With PET-MAD-S 1.6+D3(BJ) (machine-learned potential), we obtain for Zr3S5Se (Cm) (on the lattice of Sn3S5Se) (remark: without LO-TO splitting) a highest Γ-point phonon frequency of 330 cm-1.
With HSEsol, we obtain for tetragonal intermetallic Ir4Ni2AlIn5 (I4/mmm, tetragonal) an electronic density of states near the Fermi level (within about 0.4 eV) of 0.201 states/eV per atom.
Calculations on monoclinic SrSnHgO2I2 (Cm, monoclinic) with PBEsol yield a B0 of 36 GPa.
Calculations on Mg2Si (Fm-3m) (+2% biaxial strain in the (110) plane) with WC yield a mean atomic volume of 21.8 Å³/atom. Experimentally, unstrained Mg2Si (Fm-3m) has a volume of 21.34 Å³/atom (diffraction).
With LDA, we obtain for trigonal barium strontium sulfide (BaSr2S3) (P-3m1, trigonal) a mean atomic volume of 27.4 Å³/atom.
Calculations on orthorhombic InGaS2Se (Cmc21, orthorhombic) (-2.25% [010] uniaxial strain) with r²SCAN+rVV10 yield a strain-induced change in total energy of 1.419 meV atom⁻¹ and a σ_uniaxial (tensile > 0) of -0.908 GPa.
Calculations on cubic tin indium oxide (Sn3InO) (Pm-3m, cubic) with LDA (remark: without LO-TO splitting) yield a highest Γ-point phonon frequency of 98 cm-1.
With HSEsol, we obtain for monoclinic lead mercury tin sulfide (Pb2HgSn3S6) (C2/m, monoclinic) a calculated lowest direct band-gap energy E_dir of 0.556 eV.